Calculated properties

Tersoff (force field) gives ordered Ge₀.₁₂₅Si₀.₈₇₅ [R3m, no. 160] ((0001) biaxial strain, ε = -1.5%) a volume of 19.9 Å³ per atom. Measurements on unstrained Sb2Se2Te (R3m) find a volume of 28.79 Å³/atom (diffraction). PBE+D3 predicts that Sb₂Se₂Te [R3m, no. 160] ((0001) biaxial strain, ε = -1%) has a volume of 28.5 Å³ per atom. TPSS gives Pd [Fm3̄m, no. 225] a density of states within about 0.2 eV of the Fermi level of 2.119 states/eV per atom and a mean Fermi velocity of 2.908 10⁵ m/s. r²SCAN predicts that half-Heusler CuMnSb (remark: not the ground state) has a net moment of 1.57 μB per atom. r²SCAN predicts that Au6SbAsO8 [P23] has a density of states within about 0.4 eV of the Fermi level of 0.459 states/eV per atom. optB88-vdW gives Li₂O₇W₂ [P1̄, no. 2] (+2% biaxial strain in (001), no Poisson relaxation) (remark: doubtful) a mean electron mass of 3.96 electron masses. DFT-LDA gives CaS₄Ti₂ [Fd3̄m, no. 227] (remark: doubtful) a density of states within about 0.4 eV of the Fermi level of 0.863 states/eV per atom and a spin polarisation near the Fermi level of 42.02 %. In experiments on PbTe (Fm-3m), the band gap is 0.29 eV (powder, diffuse reflectance). GW (G0W0 from PBE) gives rock-salt PbTe [Fm-3m] a computed band gap of 0.99 eV. MACE-MPA-0 (machine-learned potential) gives LaLuAl2O6 [Imm2] (remark: without LO-TO splitting) a top optical phonon of 730 cm⁻¹. GGA-PBE predicts that BrI₂PbRb [P4/mmm, no. 123] has a lattice constant a of 6.408 Å, a lattice constant c of 5.958 Å, a density of 4.252 g/cm³, a mean distance to the nearest neighbour of 3.348 Å, a shortest distance from I to its first shell of neighbours of 3.204 Å and a longest distance from I to its first shell of neighbours of 3.204 Å. MACE-MPA-0 (machine-learned potential) gives Ca2ZrHfO6 [P4mm] an energy relative to the P4/mmm structure of -61.00 meV/atom. revTPSS predicts that CuMgO₈W₂ [P2, no. 3] has a net moment of 0.08 μB per atom. SevenNet-l3i5 (machine-learned potential) predicts that Mg₃Ru₂ [P4₁32, no. 213] has an energy of formation of -0.11 eV per atom. WC predicts that ordered W₀.₆Mo₀.₄ [Fmmm, no. 69] has a density of states within about 0.2 eV of the Fermi level of 0.539 states/eV per atom. GGA-PBE gives Ni₂PdPt [I4/mmm, no. 139] (lattice fixed to that of CoPdNi₂) a Drude plasma energy (along c) of 5.812 eV, a resistivity times mean free path, ρλ (mean over directions) of 5.370 10⁻¹⁶ Ω m², a resistivity times mean free path, ρλ (in the basal plane) of 4.971 10⁻¹⁶ Ω m² and a resistivity times mean free path, ρλ (along c) of 6.398 10⁻¹⁶ Ω m². r²SCAN predicts that InBAsSb [Pmm2] has a density of states within about 0.2 eV of the Fermi level of 0.457 states/eV per atom and a mean Fermi velocity of 6.953 10⁵ m/s.